Simulation summary

At the DFT-PBE level, BiInO₃ (bismuth indate) (#62) shows a cell volume per atom of 14.2 A^3/atom. In the lab, it shows a volume of 13.99 Å³/atom (diffraction).
According to DFT-PBE, a (1 0 0) slab of CoPt₂Ni₃ (#12) (6.4 Å slab) has a DOS within ~0.2 eV of E_F of 1.466 states/eV per atom, a spin polarization near the Fermi level of -72.02 % and a maximum local spin moment of 2.004 μB.
At the PBE+D3(BJ) level, VPt₂Se₆ (#12) shows a DOS within ~0.2 eV of E_F of 0.464 states/eV per atom, a spin polarization near the Fermi level of 65.82 % and a maximum local spin moment of 1.416 μB.
According to B3LYP, GdScO₃ (gadolinium scandate) (#164) has a magnetization M of 1.40 μB/atom.
At the DFT-PBEsol level, a (1 1 0) slab of HfBiZn (#123) (9.1 Å slab) shows an average nearest-neighbour interatomic distance of 2.721 Å, a slab thickness between the outermost nuclei of 8.086 Å and a minimum interatomic distance of 2.392 Å.
According to LDA (VWN), a (0 0 1) slab of rocksalt titanium nitride (#225) (14.9 Å slab) (remark: doubtful: it includes the strain energy of another functional's geometry) has a surface energy σ of 1.83 J m-2.
At the DFT-PBEsol level, a (112̄0) slab of ordered Hg₀.₅Zn₀.₅Se₀.₅Te₀.₅ (#156) (6.5 Å slab) shows a surface energy σ of 0.24 J m-2.
According to r²SCAN+SOC, As(S) in wurtzite zinc sulfide (1 out of 18) (remark: doubtful: it includes the strain energy of another functional's geometry) has a substitution energy E_sub of 2.89 eV.
According to DFT-HSE06, Ge(As) in ordered AlP₀.₇₅As₀.₂₅ (#121) (-0.5% biaxial strain in the (001) plane, 1/4 doping) has a theoretical max. energy gap near E_F of 1.097 eV, a theoretical HOMO-LUMO gap of 0.000 eV and a maximum local spin moment of 0.271 μB.
According to DFT-PBE, a (0001) slab of α-quartz silica (#152) (9.2 Å slab) has a theoretical direct band gap of 3.631 eV. In the lab, bulk SiO2 (P42/mnm) shows an optical gap of 8.75 eV (single crystal, 290 K, optical absorption threshold).
At the DFT-PBEsol level, a (1 0 0) slab of ordered Zr₀.₅Ti₀.₅O₂ (#12) (15.2 Å slab) shows a theoretical direct band gap of 2.105 eV. When bulk Zr0.5Ti0.5O2 (alloy, Pbcn) is measured, the band gap is 3.65 eV (diffuse reflectance at room temperature).
At the DFT-PBE level, Li₃CoN₂ (#15) shows an a-axis length of 6.693 Å, a length of lattice vector b of 9.475 Å and a c of 4.676 Å.
According to PET-MAD-S 1.6 (machine-learned potential), a (0 1 0) slab of VW₂Ge₂Si₄ (#69) (8.0 Å slab) has a surface energy σ of 1.81 J m-2.
At the MEAM (force field) level, a (101̄0) slab of CrFe₂ (#164) (10.3 Å slab) shows a surface energy σ of 2.47 J m-2.
At the DFT (LDA) level, ThP (thorium monophosphide) (#221) shows a DOS within ~0.4 eV of E_F of 0.659 states/eV per atom.
According to DFT-PBE, ordered In₀.₅Al₀.₅N (#33) (remark: doubtful: it includes the strain energy of another functional's geometry) has a formation enthalpy of -0.60 eV per atom.
According to DFT-PBEsol, Zn2SeTe (P3m1) has a C13 of 32.40 GPa, a C33 of 110.6 GPa and a C44 of 20.87 GPa.
According to PBE+D3, a (1 0 0) slab of HInO₂ (#31) (13.3 Å slab) has an EA of 4.92 eV.
At the PW91 level, spinel Fe2MnO4 (Fd-3m) (remark: not the ground state) shows a DOS within ~0.4 eV of E_F of 1.065 states/eV per atom, a spin polarization near the Fermi level of -4.25 % and a maximum local spin moment of 3.736 μB. Measurements on it find an ordered moment of 4.6 μB (spinel, for Mn, 4.2 K, tetrahedral A-site average, about 81% Mn, rest Fe, neutron diffraction).
At the DFT-PBE level, Va(Cu)⁰ in InCu₃O₂ (#166) (supercell size: 24 atoms) shows a DOS within ~0.4 eV of E_F of 0.163 states/eV per atom.
According to DFT-PBE, PtPdNi₂ (#47) has an a-axis length of 2.715 Å, a length of lattice vector b of 3.624 Å, a c of 5.423 Å, a mass per unit volume of 13.04 g/cm^3, an average nearest-neighbour interatomic distance of 2.633 Å and a minimum interatomic distance of 2.627 Å.
At the DFT-PBE level, Va(S)⁰ in GeS₂ (germanium disulfide) (#122) (supercell size: 24 atoms) shows a mean radial shift ⟨Δr⟩ of the defect's first neighbours (negative if inward) of -0.345 Å and a displacement d_max of the most displaced host atom of 0.495 Å.
At the DFT-HSE06 level, Sb(Mo) (next to 3 S and 3 Se) in ordered MoS₁.₅Se₀.₅ (#31) (with 12.5% antimony) shows a total spin moment m_s of the cell of 1 μB and a maximum local spin moment of 0.310 μB.
At the DFT-r2SCAN level, a (1 0 0) slab of CoNi₂Si₆ (#71) (5.7 Å slab) (remark: doubtful) shows a DOS within ~0.2 eV of E_F of 0.455 states/eV per atom.
According to DFT-PBE, a (101̄0) slab of Ti₃Ta₃Ru₄Cu₂ (#164) (3.8 Å slab) has an electron work function of 3.93 eV.
At the DFT-PBEsol level, Va(N)⁰ (site 2 of 3) in AlB₄N₃P₂ (#8) (supercell size: 30 atoms) shows a DOS within ~0.4 eV of E_F of 0.134 states/eV per atom.
At the DFT-PBEsol level, a (0 1 0) slab of FeB-type hafnium monosilicide (7.5 Å slab) shows an electron work function of 3.67 eV.
At the PW91 level, a (0 1 0) slab of MnP-type nickel monosilicide (10.2 Å slab) shows a theoretical electronic band gap of 0.00 eV. In experiments on bulk NiSi (Pnma), the band gap is 0 eV (a metal, no gap).
According to PET-OMAD-S (machine-learned potential), ZnInGaTe₄ (#82) has a bulk modulus of 36 GPa.
According to DFT-PBE, a (0 1 0) slab of TeO₂ (tellurium dioxide) (#19) (7.4 Å slab) has a theoretical direct band gap of 3.052 eV. When bulk TeO2 (alpha-TeO2 (paratellurite), P41212) is measured, the smallest direct gap is 3.79 eV (powder, diffuse reflectance spectroscopy).
According to DFT (LDA), a (112̄0) slab of BAlAsBi (#160) (3.9 Å slab) has an EA of 4.01 eV.
At the GLLB-SC level, ordered Mg₀.₂₅Zn₀.₇₅O (#38) shows a theoretical electronic band gap of 3.15 eV. Measurements on Mg0.25Zn0.75O (alloy, P63mc) find a band gap of 3.83 eV (film, optical absorption).